{"formula": "IrPdAl4", "sg": "C2/m", "xc": "r²SCAN", "volume per atom [Å³ per atom]": 14.4}
{"formula": "Hf₂GeS₄Se₂", "sg": "Cm", "case": "-0.5% [010] uniaxial strain", "xc": "vdW-DF", "volume per atom [Å³ per atom]": 25.5}
{"formula": "NbSnBa₂O₆", "sg": "Fm3̄m", "xc": "OFR2", "volume per atom [Å³ per atom]": 14.8}
{"formula": "Si₅C", "sg": "Imm2", "xc": "GFN1-xTB (tight binding)", "volume per atom [Å³ per atom]": 17.8}
{"formula": "Al₃ZnLa", "sg": "I4̄m2", "xc": "PBEsol", "volume per atom [Å³ per atom]": 20.1}
{"formula": "RbNa2P", "sg": "Fm-3m", "xc": "vdW-DF3-opt1", "volume per atom [Å³ per atom]": 24.2}
{"formula": "V₃NbTa", "sg": "Cm", "case": "external pressure of 3 GPa", "xc": "r²SCAN", "volume per atom [Å³ per atom]": 15.0}
{"formula": "BN", "sg": "F-43m", "case": "+2% uniaxial strain along [001]", "xc": "r2SCAN+D3(BJ)", "volume per atom [Å³ per atom]": 5.9, "lab value": "unstrained BN (F-43m): volume = 5.91 Å³/atom (diffraction)"}